Computed values

Formula & Space group & System & Theory & Remark & Volume [Å³/atom] & measured \\
\hline
C6H8O4 & P1, #1 & (010) biaxial strain, ε = +2.4% & rVV10 & - & 8.8 & unstrained C6H8O4 (P1): volume 9.21 Å³/atom (293 K, diffraction) \\
TaGaO4 & Pnc2, #30 & - & HSE06 & - & 10.7 & - \\
ZrSrO3 & Cmcm, #63 & pressure: 5 GPa & PBEsol & - & 13.4 & ZrSrO3 (Pnma) at ambient pressure: volume 13.79 Å³/atom (diffraction) \\
Ba2CuO3 & Immm & - & LDA & - & 16.2 & - \\
ZrBi2Sb & Cmc21 & - & AM05 & - & 26.7 & - \\
MoNO5 & C2/c, #15 & pressure: 4 GPa & PBEsol & doubtful & 10.1 & - \\
CsPbCO3H & P-6m2, #187 & pressure: 3 GPa & PBEsol & - & 16.4 & - \\
Sc2CuGeO5 & P3m1 & - & rev-vdW-DF2 & - & 12.1 & - \\
AcCsTe2 & P6_3/mmc, #194 & - & r2SCAN+rVV10 & - & 45.7 & - \\
MnSc2TeO8 & Cmmm, #65 & ferromagnetic (110) planes stacked antiferromagnetically & r²SCAN & - & 11.3 & - \\
zircon VLuO4 & - & [110] axis strained uniaxially by -0.5% & PBEsol & - & 12.7 & unstrained VLuO4 (I41/amd): volume 12.80 Å³/atom (298 K, diffraction) \\
HfTi2Cr2N5 & R3m & +2.4% biaxial strain in the (0001) plane & r²SCAN & - & 10.1 & - \\